| Compound | Symmetry | Case | Theory | Result | experiment |
|---|---|---|---|---|---|
| CuCrO2 | C2/m | at 10 GPa | mBJ | net magnetic moment μ 0.00 μB per atom | - |
| CuScF4 | R-3m | - | DFT (r2SCAN) | electron effective mass 0.60 mₑ | - |
| Cs2SnBrI5 | I4mm | biaxially strained by -1.2% in the (001) plane | DFT-PBEsol | elastic strain energy 0.637 meV atom⁻¹; average in-plane normal stress (+ tensile, − compressive) -0.208 GPa | - |
| YGaAl2N4 | C2/m | -1% uniaxial deformation along [100] | DFT-PBEsol | electron effective mass 0.44 mₑ | - |
| germanium disulfide | - | ultrathin sheet, isotropic in-plane strain of -0.8% | hybrid DFT (HSE06) | computed band-gap energy 2.59 eV | - |
| Ba2ZrPbO6 | Fm-3m | - | MACE-MPA-0+D3(BJ) (machine-learned potential) | shear modulus (VRH average) 69.93 GPa; E_VRH 179.0 GPa; elastic tensor component C11 244.4 GPa; elastic tensor component C12 80.85 GPa; elastic tensor component C44 62.98 GPa; ν (Hill average) 0.280 | - |
| ScCuTe2 | P3m1 | -2% uniaxial deformation along [11-20] | PET-OMat-S+D3(BJ) (machine-learned potential) | min. optical phonon freq. at Γ (imag. as negative) 70.12 1/cm | - |
| Ba2OS | R-3m | biaxially strained by -1% in the (0001) plane | DFT-PBEsol | elastic strain energy 1.687 meV atom⁻¹; average in-plane normal stress (+ tensile, − compressive) -0.979 GPa | - |
| calcium iridate | Cmcm | - | DFT (r2SCAN) | net magnetic moment μ 0.20 μB per atom | saturation moment per atom = 0.008 μB (polycrystal, 5 K, SQUID magnetometry) |
| FeCoB | Cm | +1.6% uniaxial deformation along [010] | DFT-PBE | electronic DOS in a window of about ±0.4 eV centered on the Fermi energy 0.812 states/eV per atom; spin polarisation near the Fermi level -34.80 %; largest local magnetic moment (spin contribution) 2.015 μ_B | - |
| VTiCN | P4/mmm | -2% uniaxial deformation along [001] | GFN1-xTB (tight binding) | elastic strain energy 4.198 meV atom⁻¹; tension-positive uniaxial stress -8.372 GPa | - |
| Ti3Ni5 | Im-3m | - | SevenNet-l3i5 (machine-learned potential) | elastic tensor component C11 161.6 GPa; elastic tensor component C12 166.3 GPa; elastic tensor component C44 80.39 GPa | - |